| compound | symmetry | case | lab value | functional | remark | theoretical smallest direct gap [eV] |
|---|---|---|---|---|---|---|
| γ-phosphorus(V) nitride | - | ε_biax = +2.4% in the (001) plane, all other strains zero | - | PBEsol+D3(BJ) | - | 2.659 |
| SnMgO2 | Imma, No. 74 | uniaxial strain ε = +1% along [010] | - | LDA | - | 1.717 |
| NaIF2 | R-3m, No. 166 | - | - | PBE0 | - | 4.917 |
| SnCd2GeO6 | R3, No. 146 | - | - | PBE | - | 1.618 |
| barium carbonate | R3m, No. 160 | - | - | HSE06 | - | 6.265 |
| BC8 carbon | - | - | C (diamond, Fd-3m): smallest direct gap 7.02 eV (single crystal, 295 K, reflectance) | PBE0 | - | 4.316 |
| KC | I41/acd, No. 142 | - | - | PBE+D3 | - | 3.303 |
| TaBiBa2O6 | R-3, No. 148 | ε_biax = +2% in the (0001) plane, all other strains zero | TaBiBa2O6 (R-3): band gap 3.2 eV (film, 40 nm, optical absorption) | PBE0@PBE | - | 4.481 |
| indium(II) sulfide | - | nanosheet | - | HSE06@PBE | - | 2.547 |
| TiZrBa2O6 | P4/mmm, No. 123 | uniaxial strain ε = +3% along [001] | - | PBEsol0 | - | 4.119 |
| boron subphosphide | R-3m, No. 166 | at p = 1.5 GPa | - | r²SCAN | doubtful: the k-points may have missed a band edge, or a crossing of bands | 2.747 |
| tetragonal strontium bismuth tantalum oxide | - | at p = 2 GPa | SrBi2Ta2O9 (Cmc21) at ambient pressure: band gap 3.94 eV (photoconductivity) | mBJ | - | 3.953 |
| AlGa2ScO6 | R3, No. 146 | under biaxial strain of -0.75% in the (0001) plane | - | PBE | - | 4.436 |
| aluminium nitride | - | nanosheet, uniaxial Δa/a_0 = +1.6% at fixed transverse dimensions, with a the shortest lattice vector | - | PBEsol | - | 3.539 |
| lithium iodide | P63mc, No. 186 | ε_biax = -2.25% in the (0001) plane, all other strains zero | LiI (P63mc): optical gap 6.12 eV (film, exciton spectrum) | GW (G0W0 from PBE) | - | 6.474 |
| α-caesium lead bromide | - | [110], [001] shear strain component = +3% | - | HSE06@PBE | - | 1.939 |
| rock-salt SrSe | Fm-3m | - | smallest direct gap 4.47 eV (NaCl structure, 2 K, at X) | HSE06@PBE | - | 3.784 |
| AgSbCl4 | C2/m, No. 12 | under biaxial strain of +3% in the (100) plane | - | PBE0 | - | 3.446 |
| AuInS3 | Cc, No. 9 | - | - | AM05 | - | 1.439 |
| In3Ga2Al3P8 | Cm | +0.75% biaxial strain in the (001) plane | - | SCAN | - | 1.771 |
| GeBiSb3Te7 | P3m1, No. 156 | under biaxial strain of +1.5% in the (0001) plane | - | LDA | - | 0.191 |
| K2Ge2Se5 | P21/m, No. 11 | [001], [010] shear strain component = +2.25% | - | PBE0 | - | 3.570 |
| distrontium stannate | I4/mmm, No. 139 | at the lattice parameters of Ba2SnO4 | unstrained Sr2SnO4 (Cmce): optical gap 4.6 eV (roughly, at an unstated temperature, by optical absorption) | PBE | - | 2.088 |
| AlB2N3 | P3m1 | - | - | r²SCAN | - | 5.438 |